Computed values

Crystal; Symmetry; Case; experiment; Functional; Remark; Calculated band gap [eV]
ordered InGa0.5Al0.5O3; No. 187; -2.25% biaxial (0001) strain at constant perpendicular cell length; -; PBE+D3; -; 2.21
SiO2; P6222; -; SiO2 (α-quartz, P3121): band gap 8.9 eV; HSE06@PBE; -; 7.38
ordered Hf0.5Zr0.5GeSe4; No. 21; -; -; PBE; doubtful: the gap is so narrow that the bands may be crossed or inverted; 0.07
TaFeO4; No. 12; -; -; HSE06; -; 3.04
AlRbSiO4; No. 173; -; -; PBE; -; 4.76
Bi2Te2S; R-3m; -; band gap 0.22 eV (polycrystal, from the Seebeck coefficient against temperature); HSE06; -; 0.44
Ge5Si7; No. 156; -; -; LDA; -; 0.23
zinc-blende AlP; No. 216; -; band gap 2.45 eV (zincblende, 298 K, indirect); GW (G0W0@PBE); -; 2.34
LiNiO2; P4/mmm; -; LiNiO2 (R-3m): band gap 0.4 eV (powder); PBE; -; 0.00
inverse spinel MgGa2O4; Imma; +0.75% uniaxial strain along [001]; -; PBEsol; -; 2.61
Ag2SeP; R-3m; at 7.5 GPa; -; PBEsol; -; 0.00
IrMgP2; No. 160; at a pressure of 2 GPa; -; PBE; -; 0.00